| Formula | Space group | Case | observed | Theory | Remark | Result |
|---|---|---|---|---|---|---|
| β-Si3N4 | P63/m | Mn substituting for Si, 1 in 18 | undoped Si3N4 (cubic spinel, Fd-3m): band gap 4.8 eV (powder, soft X-ray absorption and emission spectroscopy) | hybrid DFT (HSE06) | - | theoretical widest gap near the Fermi level 1.722 eV; theoretical gap between filled and empty levels 1.722 eV; net spin moment of the cell 3 μB; largest spin moment on one atom 2.540 μB |
| AlZn2AgTe4 | I-42m | indium substitutional on aluminum, 1 of 4 replaced | - | evGW0@r²SCAN | - | theoretical widest gap near the Fermi level 1.962 eV; theoretical gap between filled and empty levels 1.962 eV |
| kyanite (Al2SiO5) | P-1 | Ir substituting for Si (site 2 of 2), 1 in 4 | undoped Al2SiO5 (kyanite, P-1): band gap 9.4 eV (300 K, normal-incidence specular reflectance) | DSH | - | theoretical widest gap near the Fermi level 4.870 eV; theoretical gap between filled and empty levels 4.870 eV; net spin moment of the cell 1 μB; largest spin moment on one atom 0.520 μB |
| NaCl-type GaN | - | iridium substitutional on gallium, 1 of 27 replaced | undoped GaN (phase not stated): band gap 3.4 eV (direct, approximate) | DD-r²SCANH | - | theoretical widest gap near the Fermi level 1.787 eV; theoretical gap between filled and empty levels 1.787 eV |
| AcBr2I | Cmcm | neutral bromine monovacancy, 24-atom simulation cell | - | HSE06+D3(BJ) | - | theoretical widest gap near the Fermi level 2.878 eV; theoretical gap between filled and empty levels 0.755 eV; net spin moment of the cell 1 μB; largest spin moment on one atom 0.095 μB |
| AsNbO4 | P-1 | neutral niobium-on-arsenic antisite, 36-atom simulation cell | - | HSE06+D3(BJ) | - | theoretical widest gap near the Fermi level 2.257 eV; theoretical gap between filled and empty levels 0.735 eV; net spin moment of the cell 2 μB; largest spin moment on one atom 0.651 μB |
| Ti2La2SiO9 | C2/m | cerium substitutional on lanthanum (19-fold site), 1 of 4 replaced | - | DD-r²SCANH | - | theoretical widest gap near the Fermi level 2.785 eV; net spin moment of the cell 1 μB; largest spin moment on one atom 0.965 μB |
| CsGdS2 | R-3m | neutral Gd vacancy, 28-atom cell | - | HISS | - | theoretical widest gap near the Fermi level 2.608 eV; theoretical gap between filled and empty levels 0.316 eV; net spin moment of the cell 39 μB; largest spin moment on one atom 7.018 μB |
| MgCaAsO4F | C2/c | germanium substitutional on arsenic, 1 of 4 replaced | - | DFT (r2SCAN) | - | theoretical widest gap near the Fermi level 4.139 eV; theoretical gap between filled and empty levels 0.883 eV |
| LuSbI6 | C2 | selenium substitutional on iodine (site 3 of 3), 1 of 24 replaced | - | rVV10 | doubtful: the moment doesn't fit the electron count, so bands are partly filled on this k-mesh | theoretical widest gap near the Fermi level 2.072 eV; theoretical gap between filled and empty levels 0.000 eV |
| ZnSr2O3 | Immm | - | - | GW (G0W0@HSE06) | - | theoretical widest gap near the Fermi level 2.775 eV; theoretical gap between filled and empty levels 2.775 eV |
| triclinic TaBiO4 | - | - | band gap 3.06 eV (powder, UV-vis diffuse reflectance) | MS0 | - | theoretical widest gap near the Fermi level 3.210 eV; theoretical gap between filled and empty levels 3.210 eV |
| orthorhombic SnSrO3 | Pnma | - | band gap 3.93 eV | HSEsol | - | theoretical widest gap near the Fermi level 3.806 eV; theoretical gap between filled and empty levels 3.806 eV |
| Rb2AsP2 | Fmmm | neutral arsenic-on-phosphorus antisite, 50-atom simulation cell | - | DFT (r2SCAN) | - | theoretical widest gap near the Fermi level 0.862 eV; theoretical gap between filled and empty levels 0.862 eV |
| Sc2CdSe4 | I41/amd | Ca substituting for Sc, 1 in 8 | - | hybrid DFT (HSE06) | - | theoretical widest gap near the Fermi level 1.358 eV; theoretical gap between filled and empty levels 0.000 eV |
| MgSiO3 post-perovskite | - | bismuth substitutional on silicon, with 8.33% bismuth | undoped MgSiO3 (enstatite, Pbca): band gap 8.8 eV (300 K, normal-incidence specular reflectance) | GW (G0W0@r²SCAN) | - | theoretical widest gap near the Fermi level 2.471 eV; theoretical gap between filled and empty levels 2.033 eV |
| SnCaBr4 | C2/m | neutral oxygen at an interstitial site, 36-atom simulation cell | - | r²SCAN0 | - | theoretical widest gap near the Fermi level 3.748 eV; theoretical gap between filled and empty levels 3.748 eV |
| Hg4Cd2S3Se3 | Cm | - | - | hybrid DFT (HSE06) | - | theoretical widest gap near the Fermi level 0.568 eV; theoretical gap between filled and empty levels 0.568 eV |
| MgGe2O5 | C2/c | aluminum substitutional on germanium (4-fold site), 1 of 8 replaced | - | BEEF-vdW | - | theoretical widest gap near the Fermi level 2.348 eV; theoretical gap between filled and empty levels 0.000 eV |
| Tl2SeBr6 | I4/m | - | - | TPSSh | - | theoretical widest gap near the Fermi level 2.493 eV; theoretical gap between filled and empty levels 2.493 eV |
| Mg3In2SnO8 | Cm | neutral Li interstitial, 28-atom cell | - | hybrid DFT (HSE06) | - | theoretical widest gap near the Fermi level 2.688 eV; theoretical gap between filled and empty levels 0.000 eV |
| Cd3BeTe4 | I-42m | gold substitutional on cadmium (site 1 of 2), 1 of 15 replaced | - | DFT (LDA) | - | theoretical widest gap near the Fermi level 0.798 eV; theoretical gap between filled and empty levels 0.000 eV |
| ZrHfS4 | C2/c | neutral zirconium monovacancy, 36-atom simulation cell | - | r²SCAN+D3(BJ)-ATM | doubtful: the moment doesn't fit the electron count, so bands are partly filled on this k-mesh | theoretical widest gap near the Fermi level 1.111 eV; theoretical gap between filled and empty levels 0.000 eV |
| half-Heusler CoNbGe | - | tungsten substitutional on niobium, 1 of 8 replaced | - | DFT (PBEsol) | doubtful: the moment doesn't fit the electron count, so bands are partly filled on this k-mesh | theoretical widest gap near the Fermi level 0.937 eV; theoretical gap between filled and empty levels 0.000 eV |